Q: What does PBEsol give for Sn₆Cu₂Ag₃Co [P3̄m1, No. 164] (+1% uniaxial strain along [11-20])?
A: The atomic volume is 19.9 Å³/atom.

Task: estimate the PBE result for AlIn₃O₆ [R3, No. 146] (+3% shear strain between [11-20] and [0001]).
Answer: strain energy E_s 2.216 meV atom⁻¹ and shearing stress 1.975 GPa

Task: estimate the RPBE result for Ga5AlN6 [Cm] (+4.5% biaxial strain in the (100) plane, other dimensions held).
Answer: theoretical direct band gap 1.226 eV

Q: What does HSE06@PBE give for W3MoSe4Te4 [P3m1] (-1% biaxial strain in the (0001) plane)?
A: The theoretical energy band gap is 0.89 eV.

Task: estimate the PBE result for W₂O₃S₃ [Cmm2, No. 35] (remark: doubtful: it includes the strain energy of another functional's geometry).
Answer: formation enthalpy -1.04 eV/atom

Task: estimate the PBEsol result for cubic AlLaO₃ [Pm3̄m, No. 221].
Answer: lowest zone-centre optic mode frequency (negative when imaginary) 150.8 cm-1

Task: estimate the PBEsol result for Zn₃S₂Se [P3m1, No. 156] (at 1.5 GPa).
Answer: directionally averaged hole effective mass (harmonic mean) 0.315 mₑ

Q: What does PBE give for Zr₂TiHfO₈ [P4̄2m, No. 111] (+3% uniaxial strain along [001], other dimensions held)?
A: The strain energy E_s is 9.030 meV atom⁻¹ and the axial stress under uniaxial loading (tensile positive) is 8.132 GPa.

Task: estimate the PBEsol result for 51R-SiC [R3m, No. 160].
Answer: a-axis length 3.081 Å, lattice constant c 128.5 Å, ρ_calc 3.216 g cm⁻³, average nearest-neighbor distance 1.886 Å and minimum distance from Si to any other atom 1.885 Å
In experiments on it, a = 3.073 Å (51R(1)) and the density is 3.218 g/cm³ (51R, 300 K).

Q: What does PET-MAD-S 1.6 (machine-learned potential) give for WC-type WN (-3% biaxial strain in the (0001) plane)?
A: The atomic volume is 9.7 Å³/atom.
When unstrained WN (P-6m2) is measured, the volume is 10.23 Å³/atom (diffraction).

Q: What does PBEsol give for Sn₄S₅Se₃ [Cm, No. 8] (-2% biaxial strain in the (001) plane)?
A: The atomic volume is 23.6 Å³/atom.

Q: What does GFN1-xTB (tight binding) give for Ti₈CN₃ [C222, No. 21] (+3.6% biaxial strain in the (001) plane)?
A: The strain energy E_s is 25.96 meV atom⁻¹ and the average in-plane stress (tensile positive) is 8.950 GPa.

Task: estimate the vdW-DF-cx result for AlIrBi₂O₆ [P4/mmm, No. 123].
Answer: N(E) within ~0.2 eV of E_F 0.266 states/eV per atom

Q: What does r²SCAN give for Pb₃Si₅ [Pmm2, No. 25] (-1% biaxial strain in the (001) plane) (remark: doubtful)?
A: The strain energy E_s is 1.527 meV atom⁻¹.

Task: estimate the PBE result for Hf4Sn2SiGeO16 [Pmmm].
Answer: a-axis length 6.264 Å, unit cell dimension b 6.706 Å, lattice constant c 6.737 Å, ρ_calc 7.675 g cm⁻³, average nearest-neighbor distance 1.962 Å and shortest Si–neighbor distance in the first coordination shell 1.848 Å

Task: estimate the LDA result for Cr₃Ti₃S [Cm, No. 8].
Answer: N(E) within ~0.2 eV of E_F 0.775 states/eV per atom

Task: estimate the PBEsol result for InSc₂YN₄ [I4̄m2, No. 119].
Answer: theoretical direct band gap 0.667 eV

Q: What does PBE+U give for CuGd₂RbSe₄ [Cmcm, No. 63]?
A: The formation enthalpy is -1.73 eV/atom.

Task: estimate the SevenNet-0 (machine-learned potential) result for inverse perovskite InTi₃N (at 1.5 GPa).
Answer: atomic volume 14.7 Å³/atom

Task: estimate the PBEsol result for SnHfO₄ [R3̄m, No. 166].
Answer: directionally averaged hole effective mass (harmonic mean) 1.106 mₑ

Q: What does GFN1-xTB (tight binding) give for WMoS2Se2 [Cm] (+0.8% uniaxial strain along [010])?
A: The strain energy E_s is 0.560 meV atom⁻¹ and the axial stress under uniaxial loading (tensile positive) is 1.230 GPa.

Task: estimate the Stillinger-Weber (force field) result for Zn2STe [P-4m2] (-2.25% biaxial strain in the (110) plane, other dimensions held).
Answer: strain energy E_s 15.14 meV atom⁻¹ and average in-plane stress (tensile positive) -4.665 GPa

Task: estimate the PBE0 result for BeCd₂SSe₂ [I4̄m2, No. 119].
Answer: theoretical direct band gap 2.825 eV

Q: What does PBE give for Cu₂Mn [Pnma, No. 62]?
A: The atomic volume is 12.6 Å³/atom.